Computed values

Q: What does N12 give for Li2MgSiSe3S (P1, no. 1)?
A: The mean electron mass is 0.53 electron masses.

Q: What does rVV10 give for SnCl3Br (Pmn2_1, no. 31) (under 3 GPa pressure)?
A: The computed band gap is 1.92 eV.

Q: What does PET-MAD-S 1.6 (machine-learned potential) give for Zn4S2SeTe (P-4m2)?
A: The shear modulus (Hill average) is 30.64 GPa, the Young's modulus (Hill average) is 79.14 GPa, the elastic constant C11 is 112.3 GPa, the elastic constant C12 is 28.08 GPa, the elastic constant C13 is 49.97 GPa and the elastic constant C33 is 88.17 GPa.

Task: estimate the PBEsol result for ordered Ta0.5Nb0.5Ni (P4/mmm, no. 123) (remark: doubtful).
Answer: mean Fermi velocity 4.303 10⁵ m/s

Q: What does MS2 give for ordered Cd0.8Zn0.2Te (I-4m2, no. 119)?
A: The computed smallest direct gap is 0.981 eV.
As measured, Cd0.8Zn0.2Te (alloy, F-43m) has a band gap of 1.57 eV (300 K, optical transmission cut-on).

Task: estimate the PBEsol on HSE06 bands+SOC result for MgGeN2 (R-3m) (-3% biaxial strain in the (10-10) plane).
Answer: electron mobility at 300 K (mean over directions) 346.7 cm²/(V s), electron mobility at 300 K (in the strained plane, on average) 307.0 cm²/(V s), electron mobility at 300 K (normal to the strained plane) 426.1 cm²/(V s), hole mobility at 300 K (mean over directions) 48.94 cm²/(V s), hole mobility at 300 K (in the strained plane, on average) 65.09 cm²/(V s) and hole mobility at 300 K (normal to the strained plane) 16.63 cm²/(V s)

Task: estimate the rVV10 result for AgAuS2 (C2/m, no. 12) (+2% uniaxial deformation along [100], cell otherwise fixed) (remark: without LO-TO splitting).
Answer: top optical phonon 303 cm⁻¹

Task: estimate the CAM-B3LYP result for SrCaMgTe3 (C2/c, no. 15).
Answer: volume 32.5 Å³ per atom